Computed values

Q: What does DFT (r2SCAN) give for IrZn2 in Cmcm?
A: The bulk modulus is 183 GPa.

Experiment gives Bi2O3 (P21/c) a bulk modulus of 85.4 GPa (alpha, monoclinic, powder, 300 K, high-pressure synchrotron XRD).
Q: What does DFT (r2SCAN) give for α-Bi2O3?
A: The bulk modulus is 54 GPa.

Q: What does DFT (r2SCAN) give for Pd8Bi2As in P4/mmm?
A: The bulk modulus is 142 GPa.

Q: What does DFT (r2SCAN) give for Ca2Rh2AsP in Pmc2_1?
A: The bulk modulus is 91 GPa.

Task: estimate the r2SCAN+U result for MgV2O2(BO3) in Pbam.
Answer: bulk modulus 177 GPa

Q: What does DFT (r2SCAN) give for Sr2MgAu3Ge4 in P-4m2?
A: The bulk modulus is 73 GPa.

Task: estimate the DFT (r2SCAN) result for RhPtGa4 in P4/mmm.
Answer: bulk modulus 134 GPa

Q: What does DFT (r2SCAN) give for γ-BaAlF5?
A: The bulk modulus is 61 GPa.

Q: What does r2SCAN+rVV10 give for AgAuSe4 in P2_1/m?
A: The bulk modulus is 38 GPa.

Task: estimate the DFT (r2SCAN) result for Ba3In4Al2 in C2/m.
Answer: bulk modulus 35 GPa

Task: estimate the DFT (r2SCAN) result for SnGe(PO4)2 in C2/m.
Answer: bulk modulus 88 GPa

Task: estimate the r2SCAN+rVV10 result for As2Se2S in C2/m.
Answer: bulk modulus 25 GPa

Task: estimate the DFT (r2SCAN) result for Na2AgAs in Cmcm.
Answer: bulk modulus 32 GPa

Q: What does DFT (r2SCAN) give for V3Cr3B4 in Amm2?
A: The bulk modulus is 294 GPa.

Task: estimate the DFT (r2SCAN) result for SrMgPd in Pnma.
Answer: bulk modulus 45 GPa

Task: estimate the r2SCAN+rVV10 result for BaAuScTe3 in P21/m.
Answer: bulk modulus 38 GPa

Q: What does DFT (r2SCAN) give for Mg2RuB6 in Pbam?
A: The bulk modulus is 197 GPa.

Q: What does DFT (r2SCAN) give for Pd5InTe in P4/mmm?
A: The bulk modulus is 138 GPa.

Task: estimate the DFT (r2SCAN) result for MgNi4Al3 in P4/mmm.
Answer: bulk modulus 143 GPa

Task: estimate the DFT (r2SCAN) result for Y2PdAu3Al4 in P-4m2.
Answer: bulk modulus 114 GPa

Task: estimate the r2SCAN+U result for Co2P3O10 in C2/c.
Answer: bulk modulus 52 GPa

Q: What does r2SCAN+rVV10 give for NbTe2 in P6_3/mmc?
A: The bulk modulus is 30 GPa.

Q: What does DFT (r2SCAN) give for hexagonal RbMgF3 in P63/mmc?
A: The bulk modulus is 65 GPa.

Task: estimate the r2SCAN+U result for MgMnO2 in P2_1/m.
Answer: bulk modulus 162 GPa

Q: What does DFT (r2SCAN) give for CuInBi in F-43m?
A: The bulk modulus is 65 GPa.

Task: estimate the DFT (r2SCAN) result for Ti2CuGa2 in P4/mbm.
Answer: bulk modulus 131 GPa

Q: What does r2SCAN+rVV10 give for Y4SbAsSe2 in P2/m?
A: The bulk modulus is 78 GPa.

Task: estimate the r2SCAN+rVV10 result for AsS2 in P2_1.
Answer: bulk modulus 18 GPa

Q: What does DFT (r2SCAN) give for Ca4Bi6O13 in Amm2?
A: The bulk modulus is 64 GPa.

Q: What does DFT (r2SCAN) give for TaNi3Zn2 in P4/mmm?
A: The bulk modulus is 186 GPa.

Q: What does DFT (r2SCAN) give for ScHfPd6 in P4/mmm?
A: The bulk modulus is 177 GPa.

Q: What does DFT (r2SCAN) give for La2Pt2In in Cmmm?
A: The bulk modulus is 80 GPa.